Nd2Ni2Cd (P4/mbm) by DFT-r2SCAN → volume 21.4 Å³ per atom [experimental value: volume 21.33 Å³/atom (diffraction)]
Y2Sc2O (P4/mmm) by phonons alone in r²SCAN, at 300 K → mean free path of electrons at 300 K in r2SCAN, with any correction for spin-orbit coupling 2.7 nm, phonon-limited resistivity at 300 K 59.22 μΩ cm
calcium nitride Ca2N (R-3m) by DFT-r2SCAN → phonon-limited resistivity at 300 K along the best direction 6.70 μΩ cm
intermetallic NaCaBi (21-31) (P-62m) by DFT-r2SCAN (remark: may be polar) → surface energy 0.58 J/m²